Calculated properties

When RuCo2PdSi8 [No. 47] (at 4 GPa) is calculated with PBEsol, the average volume per atom is 13 Å^3/atom.
When BiRuO3 [R3m] is calculated with r2SCAN, the lattice constant a is 5.742 angstrom, the lattice parameter c is 6.903 angstrom, the crystal density is 9.049 g/cm^3 and the average distance from each atom to its closest neighbor is 2.054 angstrom.
When naquite (FeSi) is calculated with PBE, the minimum optical phonon frequency ω_min at the Γ point (imaginary modes negative) is 209.2 cm⁻¹.
When GeSi2N4 [P21/m] (+2% biaxial strain in the (001) plane, other dimensions held) is calculated with GFN1-xTB (tight binding), the energy relative to the unstrained structure is 11.16 meV per atom and the average in-plane stress (σ_xx + σ_yy)/2 (tensile > 0) is 7.266 GPa.
When Mn6SbCoO12 [No. 1] is calculated with PBE+U, the enthalpy of formation is -1.8 eV atom⁻¹.
We ran PBEsol on a free-standing 2D crystal of HfZrTaS6 (+3% biaxial strain in its plane) and found that its electronic DOS in a window of about ±0.2 eV centered on the Fermi energy is 0.408 states/eV per atom.
When ordered Sn0.5Si0.5O2 [No. 65] (at 5 GPa) is calculated with PBEsol, the average volume per atom is 10 Å^3/atom.
We ran PET-OMAD-S (machine-learned potential) on Cd3Zn3S5Te [No. 156] and found that its minimum optical phonon frequency ω_min at the Γ point (imaginary modes negative) is 20.21 cm⁻¹.
When LaNbO4 [No. 115] is calculated with r2SCAN, the average volume per atom is 13 Å^3/atom. In the lab, LaNbO4 (C2/c) shows a volume of 13.95 Å³/atom (diffraction).
When Co6HgSn [R-3m] is calculated with SevenNet-l3i5 (machine-learned potential), the elastic stiffness constant C11 is 269.4 GPa, the elastic stiffness constant C12 is 166.9 GPa, the elastic stiffness constant C13 is 136.4 GPa, the elastic stiffness constant C33 is 319.1 GPa and the elastic stiffness constant C44 is 24.93 GPa.
When GaAlAsP [No. 8] (-1.5% uniaxial strain along [100]) is calculated with PBEsol, the directionally averaged hole effective mass (harmonic mean) is 0.222 mₑ, the energy relative to the unstrained structure is 1.803 meV per atom and the tension-positive uniaxial stress is -1.786 GPa.
We ran r2SCAN on RuNiGaAl [No. 99] (-3% biaxial strain in the (001) plane, other dimensions held) and found that its calculated electronic band gap is 0.0 eV.
We ran PET-OMAD-S (machine-learned potential) on In3P2Sb [No. 156] and found that its average volume per atom is 28 Å^3/atom.
When HfSiGe2O8 [No. 2] is calculated with PBE, the enthalpy of formation is -2.3 eV atom⁻¹.
We ran HSE06@PBE on trigonal SbI3 (+0.5% biaxial strain in the (0001) plane) and found that its calculated lowest direct band-gap energy E_dir is 2.571 eV. When unstrained SbI3 (R-3) is measured, the band gap is 2.3 eV.
When ordered Ge0.375Si0.625 [No. 38] (+4.5% biaxial strain in the (001) plane) is calculated with GFN1-xTB (tight binding), the energy relative to the unstrained structure is 31.02 meV per atom and the average in-plane stress (σ_xx + σ_yy)/2 (tensile > 0) is 4.546 GPa.